Computed values

Crystal	Symmetry	System	Theory	Remark	Result	observed
AgCu2Al	R-3m	-	PBE	-	calculated band gap Eg 0.00 eV	-
ordered Al0.25Ga0.75Te0.375Se0.375S0.25	Pm	at a pressure of 3 GPa	r2SCAN+D3(BJ)	-	cell parameter a 6.517 Å; b lattice parameter 3.778 Å; lattice parameter c 15.60 Å; ρ 5.000 g/cm3; mean nearest-neighbor separation 2.424 Å; minimum first-shell distance around Se 2.435 Å	-
ScCoO3	P4mm	at a pressure of 3 GPa	PW91	-	magnetic moment per atom 0.38 μB/atom	-
ReMoTe4	P-6m2	-	rev-vdW-DF2	-	atomic volume 25.5 Å3/atom	-
hexagonal YAlO3	P63/mmc	-	TPSS	-	calculated direct band gap 4.071 eV	-
ordered Ta0.5Nb1.5CN	C2/m	under biaxial strain of +1.5% in the (100) plane	PBE	-	cell parameter a 10.34 Å; b lattice parameter 3.188 Å; lattice parameter c 5.545 Å; ρ 9.476 g/cm3; mean nearest-neighbor separation 2.209 Å; minimum first-shell distance around Nb 2.197 Å	-
CsCl-type CsI	Pm-3m	under biaxial strain of -3.6% in the (110) plane	GW (G₀W₀@LDA)	-	calculated band gap Eg 5.49 eV	unstrained CsI (Pm-3m): band gap 6.2 eV
zinc-blende CdSe	F-43m	-	SevenNet-0 (machine-learned potential)	-	atomic volume 30.0 Å3/atom	CdSe (P63mc): volume 28.05 Å³/atom (diffraction)
Si	I-43m	+1.2% [001] uniaxial strain	PBE	-	ε(0) 12.1	unstrained Si (Fd-3m): static permittivity 12 (intrinsic)
IrPtSi2	Pmn21	-	r2SCAN	-	formation energy -0.77 eV per atom	-
In2SbF	P-6m2	at a pressure of 4 GPa	LDA+SOC	doubtful	density of electronic states g(E) within roughly 0.2 eV on either side of the Fermi level 0.475 states/eV per atom	-
Cu3TeS3Cl	R3m	-0.8% biaxial strain in the (10-10) plane	CHGNet 0.3.0 (machine-learned potential)	-	atomic volume 20.4 Å3/atom	unstrained Cu3TeS3Cl (R3m): volume 20.34 Å³/atom (293 K, diffraction)